Simulation summary

compound, symmetry, case, method, remark, result, expt.
lithium lead oxide (Li8PbO6), R-3, ε_biax = -2% in the (11-20) plane, PBEsol, -, atomic volume 9.0 Å³ per atom, unstrained Li8PbO6 (R-3): volume 9.24 Å³/atom (diffraction)
FeB-type HfSi, -, ε_biax = +1.5% in the (001) plane, PBEsol, doubtful, E_strain 7.298 meV/atom, -